At the r²SCAN+rVV10 level, the FeAl (001) surface [No. 74] (12.2 Å film) shows a work function of 4.5 eV.
At the HISS level, the point defect Sn_Al (site 2 of 3) in Sr₂AuAg₃Al₄ [No. 21] (1 in 12) shows a density of states within about 0.4 eV of the Fermi level of 0.350 states/eV per atom.
According to PET-OMat-S+D3(BJ) (machine-learned potential), Ca₂MgS₃ [No. 71] has a shear modulus (Hill average) of 43.96 GPa, a Young's modulus (Hill average) of 107.9 GPa, a Poisson's ratio (Hill average) of 0.227, a longitudinal speed of sound in a polycrystal of 6.809 km/s, a transverse speed of sound in a polycrystal of 4.045 km/s and an elastic Debye temperature of 485.9 K.
According to HISS+SOC, TiV2WSi8 [P2] has a density of states within about 0.4 eV of the Fermi level of 0.233 states/eV per atom.
According to GGA-PBEsol, the CaY₂As₂ (100) surface [No. 127] (3.9 Å film) has a work function of 3.2 eV.
According to GGA-PBEsol, SrHOBr [C2/m] has a lattice constant a of 10.97 Å, a lattice constant b of 4.246 Å and a lattice constant c of 7.252 Å.
At the r²SCAN level, a neutral Ti-on-In antisite in TiRuRhIn [F-43m] (32-atom cell) shows a mean outward shift of the defect site's first shell of neighbours of -0.097 Å and a largest shift of a host atom of 0.117 Å.
According to r²SCAN, CoNi [No. 166] has a lattice constant a of 2.463 Å, a lattice constant c of 24.21 Å, a density of 9.217 g/cm³, a mean distance to the nearest neighbour of 2.457 Å and a shortest distance between two atoms of 2.452 Å.
According to LDA, a (111)-oriented slab of PrSn₃ (about 8 Å thick, with Pb for the outermost Sn) (remark: doubtful) has a density of states within about 0.2 eV of the Fermi level of 3.266 states/eV per atom.
According to BEEF-vdW, the point defect Bi_Sn in ordered Sn₀.₁Ge₀.₉ [No. 119] (1 in 5) (remark: doubtful: it includes the strain energy of another functional's geometry) has a substitution energy of 0.8 eV.
According to HSE06, the Rb₂PdF₆ (111) surface [No. 225] (14.8 Å film) has a mean distance to the nearest neighbour of 2.157 Å, a distance between the film's outermost nuclei of 12.27 Å and a shortest distance between two atoms of 1.900 Å.
At the DD-r²SCANH level, the point defect Zn_Nb in ilmenite-type LiNbO₃ [No. 148] (25% Zn) (remark: doubtful) shows a calculated widest gap near the Fermi level of 3.171 eV. Experimentally, undoped LiNbO3 (R3c) has a band gap of 3.95 eV (optical absorption).
At the SevenNet-0 (machine-learned potential) level, cotunnite HfO₂ [No. 62] shows a volume of 10 Å³/atom. As measured, HfO2 (P21/c) has a volume of 11.53 Å³/atom (diffraction).
At the vdW-DF-C09 level, the point defect V_O× (site 2 of 5) in ordered Hf₀.₅Zr₀.₅O₂ [No. 109] (48-atom cell) shows a calculated widest gap near the Fermi level of 2.600 eV and a calculated gap between filled and empty levels of 1.093 eV.
At the r²SCAN+D3(BJ) level, the point defect As_Se (next to 3 Sn) in SnPtS₃Se [No. 8] (1 in 6) shows a substitution energy of 1.9 eV.
At the r²SCAN level, the (100) surface of AgInSn3 [C2/m] (9.2 Å film) shows a work function of 4.0 eV.